At the PBE level, SnGeSi2O8 (space group P1) (+1.6% [001] uniaxial strain) shows a cell volume per atom of 17.8 A^3/atom.

At the PBEsol level, Fe3ZnC (space group Pm-3m) (+0.8% biaxial strain in the (001) plane) shows a net spin moment of 0.82 μB per atom.

At the LDA level, γ-Zn3P2O8 (space group P21/c) (+1% [010] uniaxial strain) shows a calculated band gap of 3.91 eV.

At the PBE level, ScGaO3 (space group R3c) ((0001)-plane biaxial strain: +2%) shows a mean in-plane stress σ∥ (positive = tensile) of 7.066 GPa.

According to PW91, rock-salt ScN (under +1.12% shear between [110] and [001]) (remark: without LO-TO splitting) has a maximum zone-center phonon frequency (no LO-TO splitting) of 290 cm^-1. In experiments on ScN (Fm-3m), the highest zone-centre phonon is 340.7 cm⁻¹ (film, spectroscopic ellipsometry).

At the HSEsol level, Mg2AsCl (space group R3m) (+1.5% [0001] uniaxial strain) shows a calculated band gap of 0.54 eV.

According to PBE+U, Sr2FeB6O12 (space group P-1) has a cell volume per atom of 11.3 A^3/atom.

According to PBE+U, EuRhGaAl3 (space group Pmma) has a maximum site-projected spin moment of 6.710 μ_B.

At the PBEsol level, MnCO3 (space group R-3c) (in the ZnCO3 lattice) shows a maximum site-projected spin moment of 4.077 μ_B. When unstrained MnCO3 (calcite, R-3c) is measured, the ordered moment is 5 μB (for Mn).

At the PET-MAD-S 1.6+D3(BJ) (machine-learned potential) level, CdCl2-type MgCl2 shows a cell volume per atom of 22.1 A^3/atom. Experiment gives MgCl2 (R-3m) a volume of 21.88 Å³/atom (diffraction).

According to PBEsol, Sr2NbTiO6 (space group P4/mmm) (at 2 gigapascals) has a lattice parameter a of 3.950 Å, a unit cell dimension c of 7.887 Å, a density of 5.561 g cm⁻³ and a mean nearest-neighbor separation of 2.116 Å.

According to PBEsol, Pb2SnS2Se (space group Imm2) ((001)-plane biaxial strain: +3%) has a lattice parameter a of 4.298 Å, a b of 6.102 Å, a unit cell dimension c of 12.28 Å, a density of 6.975 g cm⁻³, a mean nearest-neighbor separation of 2.932 Å and a shortest S–neighbor distance in the first coordination shell of 2.889 Å.

At the PBE level, HfCrN2 (space group P-6m2) shows an average band velocity magnitude at EF of 1.552 10⁵ m/s.

According to PBE, LuIn2GaO6 (space group R3) has a density of 7.543 g cm⁻³, a mean nearest-neighbor separation of 2.081 Å and a lattice parameter a of 5.471 Å.

At the PET-OMat-S (machine-learned potential) level, PbGeSeTe (space group P4/mmm) shows a polycrystalline shear modulus in the Voigt-Reuss-Hill approximation of 23.45 GPa, a Hill-averaged Young's modulus of 60.11 GPa, a C11 of 74.05 GPa, a C12 of 49.64 GPa, a C13 of 10.22 GPa and a C33 of 125.3 GPa.

At the PBE level, TaGa3 (space group I4/mmm) shows an average DOS within approximately ±0.2 eV of the Fermi level of 0.213 states/eV per atom.

At the PBEsol level, NiPdGe (space group P4/nmm) shows a cell volume per atom of 13.3 A^3/atom.

At the MACE-MPA-0 (machine-learned potential) level, Sc4InN5 (space group R-3m) (-2% biaxial strain in the (0001) plane) shows a cell volume per atom of 11.5 A^3/atom.

At the PBEsol level, V2Hf2S7Se (space group P3m1) shows an average DOS within approximately ±0.4 eV of the Fermi level of 0.390 states/eV per atom, a spin polarisation of the electronic states near the Fermi level of 67.51 % and a maximum site-projected spin moment of 1.391 μ_B.

At the PBE+U level, TlNiPO4 (space group C2/c) shows a cell volume per atom of 15.2 A^3/atom.

At the PBE level, ordered In0.5Al0.5N (space group P3m1) shows a CBM effective mass of 0.14 m_e.

According to PBEsol, Os (space group P63/mmc) ((0001)-plane biaxial strain: +0.75%) has a lattice parameter a of 2.750 Å, a unit cell dimension c of 4.293 Å, a density of 22.47 g cm⁻³, a mean nearest-neighbor separation of 2.670 Å, a shortest Os–neighbor distance in the first coordination shell of 2.670 Å and a maximum first-shell bond length around osmium of 2.750 Å. Measurements on unstrained Os (hcp, P63/mmc) find a = 2.735, c = 4.319 Å (293 K) and a density of 22.48 g/cm³ (298 K).

At the PBE level, HfTiN (space group Pmn21) shows a maximum first-shell bond length around hafnium of 2.229 Å.

At the PBE level, NbVW2 (space group Cm) shows a longitudinal sound speed in the polycrystalline material of 5.005 km/s, a transverse sound velocity vt of the polycrystalline aggregate of 2.345 km/s and a ΘD (elastic) of 312.5 K.